DFT results

gamma-nickel(001) surface, 6.9 Å film / WC / theoretical E$_{g}$: 0.00 eV; vs observed: bulk Ni (Fm-3m): band gap 0 eV (a metal, no gap)
ordered Sn$_{0.75}$Ge$_{0.25}$Se, freestanding sheet / revPBE (remark: doubtful) / electron affinity (EA): 3.36 eV
Ga5P2As3 (space group Imm2), (100) surface, 7.9 Å film / PBEsol+D3 (remark: doubtful: the k-points may have missed a band edge, or a crossing of bands) / theoretical direct band gap: 1.095 eV; vs observed: bulk GaAs0.6P0.4 (alloy, F-43m): band gap 1.91 eV (300 K)
AlInNSb(11$\bar{2}$0) surface (space group P3m1, No. 156), 5.8 Å film / DFT-PBEsol / workfunction: 4.77 eV
Ga2AlB2P5 (space group R3m) / DFT-HSE06 / theoretical direct band gap: 1.543 eV
Fe4Ni (space group I4/m), (110) surface, 8.9 Å film / DFT-r2SCAN / average DOS within approximately ±0.2 eV of the Fermi level: 0.838 states/eV per atom / spin polarization near E$_{F}$: -68.66 % / largest single-site spin moment (m$_{max}$): 3.143 Bohr magnetons
ordered Ge$_{0.5}$Si$_{0.5}$P (space group Cm, No. 8), freestanding sheet, 3 layers / HSE06@PBE / theoretical E$_{g}$: 1.00 eV
MgZn2SeTe2 (space group Imm2), (010) surface, 6.4 Å film / HSE06@PBE / theoretical direct band gap: 2.247 eV